Calculated properties

GaIn2Lu [No. 123], uniaxial strain ∥ [100]: +0.8%
functional: DFT (PBEsol)
mean atomic volume: 21.5 A^3/atom

MoW3O12 [No. 99], biaxially strained by +1.5% in the (001) plane, cell otherwise fixed
functional: DFT (PBEsol)
remark: doubtful: the gap is so narrow that the bands may be crossed or inverted
calculated minimum direct band gap: 0.134 eV

SrCo2CO [Fmmm]
functional: PET-OMat-S (machine-learned potential)
remark: doubtful: it relaxed to a cell whose proportions differ from the given one's by over 8%
lowest zone-center optical phonon frequency (negative if imaginary): -106.1 cm-1

Zn2CaP2 [No. 164], biaxially strained by -1% in the (0001) plane
functional: DFT-LDA
mean atomic volume: 17.8 A^3/atom
expt.: unstrained Zn2CaP2 (P-3m1): volume 19.31 Å³/atom (diffraction)